C<sub>7</sub>H<sub>16</sub>F<sub>3</sub>NO<sub>3</sub>S (#2) (at 0.5 gigapascals) was studied in rVV10 (remark: doubtful: the cell isn't fully relaxed), where its volume per atom equals 9.0 Å3/atom. In the lab, C7H16F3NO3S (P-1) at ambient pressure shows a volume of 10.01 Å³/atom (173 K, diffraction).

ordered CdS<sub>0.5</sub>Te<sub>0.5</sub> (#160) (R3m-ordered, unlike-pair fraction 25%) was studied in HSE06, where its volume per atom equals 30.2 Å3/atom.

Within PBEsol, TaNbCo (#125) is found to have a volume per atom of 15.1 Å3/atom.

Within PET-OMAD-S+D3(BJ) (machine-learned potential), AlPSiS (#156) is found to have a volume per atom of 19.4 Å3/atom.